Simulation summary

Ba3O8Sb2 (R-3m, no. 166), -1.2% biaxial strain in the (0001) plane by DFT (PBEsol) → atomic volume 17 Å³/atom
SrBi2S4 (R-3m) by r²SCAN+rVV10+SOC → atomic volume 26 Å³/atom
chalcopyrite magnesium germanium phosphide by GAM → atomic volume 22 Å³/atom
As2BiCa4Cu4Sb (Imm2, no. 44) by HSEsol → atomic volume 22 Å³/atom
Ir2PdGa3 (P4/mmm) by r2SCAN meta-GGA → atomic volume 14 Å³/atom
SiTaZr (I4/mmm, no. 139) by TM → atomic volume 18 Å³/atom
As2GaN3 (P3m1) by r2SCAN meta-GGA → atomic volume 16 Å³/atom
ordered Sn0.5Ge2.5Nb2 (R3m, no. 160) by PET-MAD-S 1.6 (machine-learned potential) → atomic volume 19 Å³/atom
Cd2Hg2Mg2S5Te (C2, no. 5) by r2SCAN meta-GGA → atomic volume 26 Å³/atom
Sr2Ag2NiO2Se2 (I4/mmm) by MS-PBEl (remark: doubtful) → atomic volume 18 Å³/atom
Cu2SeTe2 (R-3m, no. 166) by r2SCAN meta-GGA → atomic volume 22 Å³/atom
rhombohedral AlBiO3 by MACE-MPA-0 (machine-learned potential) → atomic volume 12 Å³/atom
CsNaTe (P-6m2, no. 187) by r2SCAN meta-GGA → atomic volume 43 Å³/atom
As2MgPbSn (Cm, no. 8) by HSE06 hybrid DFT → atomic volume 26 Å³/atom
STeW (P3m1, no. 156) by rVV10 → atomic volume 22 Å³/atom
ordered Sn0.25Ge1.75C (P3m1, no. 156), -0.5% uniaxial strain along [11-20] by DFT (PBEsol) → atomic volume 16 Å³/atom
calcium chloride (CaCl2) (R-3m, no. 166) by r²SCAN+D3(BJ) → atomic volume 27 Å³/atom; vs measured: CaCl2 (Pnnm): volume 28.09 Å³/atom (diffraction)
Au3BaSi (Pm-3m, no. 221) by PET-MAD-S 1.6 (machine-learned potential) → atomic volume 24 Å³/atom
InTi3 (P4/mmm, no. 123) by r2SCAN meta-GGA → atomic volume 18 Å³/atom
CuNPdSr2 (P4/mmm, no. 123) by DFT (PBEsol) → atomic volume 20 Å³/atom
CdHg2S3 (Imm2, no. 44) by r2SCAN meta-GGA → atomic volume 26 Å³/atom
ordered Cd0.75Zn0.25Te (I-42m, no. 121) by DFT (PBEsol) → atomic volume 32 Å³/atom
InKS (P21/m, no. 11) by HSE06 hybrid DFT → atomic volume 31 Å³/atom
Ta2MoLi (P4/mmm) by HSE06 hybrid DFT → atomic volume 16 Å³/atom